Simulation summary

r2SCAN gives a neutral Ni vacancy in Fe2Pd9Ni [P4/mmm] (48-atom cell) a DOS within ~0.4 eV of E_F of 0.791 states/eV per atom, a spin polarization near E_F of -42.71 % and a max. atomic spin moment m_s of 3.559 μB. r2SCAN gives a neutral O-site vacancy (site 3 of 3) in Ruddlesden–Popper K₂SrTa₂O₇ (24 atoms per supercell) a calculated largest energy gap near the Fermi level of 2.028 eV and a calculated occupied-unoccupied gap of 0.000 eV. As measured, K2SrTa2O7 (I4/mmm) has an optical gap of 3.8 eV (roughly, at an unstated temperature, by diffuse reflectance, on a powder). PBEsol gives a (001) slab of CeO (cerium monoxide) [Fm3̄m] (film thickness 12.3 Å) a work function φ of 2.24 eV. SevenNet-0 (machine-learned potential) predicts that CrWCo₁₀ [Cm] has an incompressibility of 172 GPa. PBEsol predicts that Sr₃Ca₃SnSi₂ [P6̄2c] has an E_f of -0.51 eV/atom. PBEsol predicts that Zr6C2O [Pnnm] (remark: without LO-TO splitting) has a highest phonon wavenumber at q = 0 (without LO–TO splitting) of 563 cm^-1. r2SCAN gives the NbCo₂Al₃ (110) surface [P4/mmm] (film thickness 6.0 Å) a work function φ of 4.56 eV. TM predicts that Ag substituting for Hg (next to 4 S) in HgZn3S3Se [P3m1] (12.5% Ag) (remark: doubtful: the moment doesn't fit the electron count, so bands are partly filled on this k-mesh) has a total magnetization of the cell of 0.556 μB and a max. atomic spin moment m_s of 0.082 μB. r2SCAN predicts that the copper(II) molybdate-III (100) surface (film thickness 13.9 Å) (remark: not the ground state) has an IP of 5.38 eV. r2SCAN predicts that a neutral Zn-site vacancy (8-fold site) in Pd₄Zn₂SnGe [P4/mmm] (32 atoms per supercell) has a DOS within ~0.4 eV of E_F of 0.392 states/eV per atom. PBEsol predicts that Pb replacing In (next to 2 In and 8 Sb) in In₆AsSb₅ [P4mm] (1 out of 12) has a substitution energy E_sub of 0.21 eV. N12 predicts that Hf₆MoAl [I4/mmm] has a calculated band gap of 0.00 eV.